DFT-r2SCAN run on TaNO in C2/m, -0.8% biaxial strain in the (001) plane finished: atomic volume = 13.3 Å3/atom; vs experiment: unstrained TaNO (C2/m): volume 13.51 Å³/atom (diffraction)
PET-OMAD-S (machine-learned potential) run on YNbO4 in P2/c finished: atomic volume = 12.0 Å3/atom; vs experiment: YNbO4 (C2/c): volume 12.22 Å³/atom (diffraction)
DFT-r2SCAN run on orthorhombic Cd2HgZnSe4 in Amm2 finished: atomic volume = 27.4 Å3/atom
DFT-r2SCAN run on tetragonal CaHfSb in P4/nmm finished: atomic volume = 26.2 Å3/atom